Formula	Symmetry	Case	Theory	Volume [Å³/atom]	expt.
Cu2MnSiSSe3	Cm, monoclinic	-	PET-OMat-S (machine-learned potential)	21	-
TaW6Al	P4/mmm	-	DFT (PBEsol)	16	-
ordered W0.5Mo0.5S0.5SeTe0.5	P3m1, trigonal	-1% biaxial strain in the (0001) plane	PET-MAD-S 1.6+D3(BJ) (machine-learned potential)	21	-
L12 LaPd3	Pm-3m	-	DFT (PBEsol)	18	volume = 18.98 Å³/atom (diffraction)